First-principles data

orthorhombic lanthanum orthotantalate by MACE-MPA-0+D3(BJ) (machine-learned potential) => mean atomic volume 13.8 A^3/atom [experimental value: volume = 13.63 Å³/atom (diffraction)]